Computed values

Al₂Au₂Se₃Te (No. 5) by PBEsol -> volume 24.8 Å3/atom
AgBS₂ (No. 12), cell parameters taken from AgBSe₂ by r2SCAN -> calculated energy band gap 0.00 eV
Cd₃Zn₂SSe₄ (No. 44) by DSH -> calculated lowest direct bandgap 2.385 eV
Ca₄GeTe₅ (No. 79) by PBEsol (remark: without LO-TO splitting) -> highest Γ-point phonon frequency 186 cm⁻¹
CdBeSe₂ (No. 8) by mBEEF -> volume 22.4 Å3/atom
MoSiB4 (P6/mmm) by PBEsol -> volume 8.8 Å3/atom
ordered AlAs₀.₇₅Sb₀.₂₅ (No. 25), pressurized to 1.5 GPa by r2SCAN -> unit-cell parameter a 4.074 Å, unit-cell parameter b 8.159 Å, unit cell dimension c 5.756 Å, density 3.944 g/cm³, average distance from each atom to its closest neighbor 2.470 Å, distance from antimony to the closest atom in its first coordination shell 2.601 Å
Ga₃BAs₂Sb₂ (No. 25) by r2SCAN -> volume 23.1 Å3/atom
L10 FePt (P4/mmm), on the lattice of RuPt by HSE06 -> lowest optical-branch frequency at the BZ center (negative for an imaginary mode) 156.7 cm⁻¹
Mn₄ZrTa (No. 216) by HSE06 -> calculated energy band gap 0.00 eV
SnBaTeO₆ (No. 188) by LDA (remark: doubtful: it includes the strain energy of another functional's geometry) -> heat of formation -2.15 eV atom⁻¹
AlAgSe₂ (No. 156) by MS2 (remark: doubtful: it includes the strain energy of another functional's geometry) -> total-energy difference E − E_I4̄2d 61.07 meV/atom
PtCoO2 (R-3m), +2.25% shear strain between [0001] and [11-20] by LDA -> density of electronic states g(E) within roughly 0.2 eV on either side of the Fermi level 0.206 states/eV per atom, Fermi-surface average of v_F 5.711 10⁵ m/s, strain energy per atom 1.379 meV/atom, shear stress τ 1.990 GPa, polarization-averaged intraband plasma energy 4.645 eV, ρ × λ (directional average) 20.07 10⁻¹⁶ Ω m²
NaSr2Nb3O10 (P4/mmm) by SevenNet-l3i5 (machine-learned potential) -> heat of formation -2.66 eV atom⁻¹
NiSnO2 (P63/mmc) by PBEsol (remark: not the ground state) -> magnetic moment 0.28 μ_B/atom
Si₇C (No. 38) by r2SCAN (remark: without LO-TO splitting) -> highest Γ-point phonon frequency 628 cm⁻¹
Ta₆O (No. 12), -1.2% equibiaxial strain in (001) by r2SCAN -> volume 16.1 Å3/atom
D019 InTi₃ (No. 194) by PBEsol -> density of electronic states g(E) within roughly 0.4 eV on either side of the Fermi level 1.241 states/eV per atom
Mg₂As₂O₇ (No. 12), pressurized to 15 GPa by LDA+U -> volume 10.4 Å3/atom [experiment: Mg2As2O7 (C2/m) at ambient pressure: volume = 11.77 Å³/atom (diffraction)]
Al₂In₃N₃As₂ (No. 160) by r2SCAN -> density 5.452 g/cm³, average distance from each atom to its closest neighbor 2.165 Å, unit-cell parameter a 3.660 Å, unit cell dimension c 46.49 Å, mean distance d_avg of the 4 nearest atoms from the N site 2.167 Å
AlTa (No. 198) by HSE06 -> volume 17.1 Å3/atom
SnAlCaH (No. 156) by LDA (remark: without LO-TO splitting) -> highest Γ-point phonon frequency 1319 cm⁻¹
ZrAs₂O₆F₂ (No. 164), pressurized to 8 GPa by LDA -> lowest optical-branch frequency at the BZ center (negative for an imaginary mode) -71.45 cm⁻¹
B2SbAs (P-4m2) by r2SCAN -> average lattice thermal conductivity at room temperature 295.1 W/m-K, lattice contribution to the thermal conductivity normal to the c axis at room temperature 339.8 W/m-K, lattice contribution to the c-axis thermal conductivity at room temperature 205.9 W/m-K, direction-averaged lattice contribution to the thermal conductivity at room temperature with every element isotopically pure 403.4 W/m-K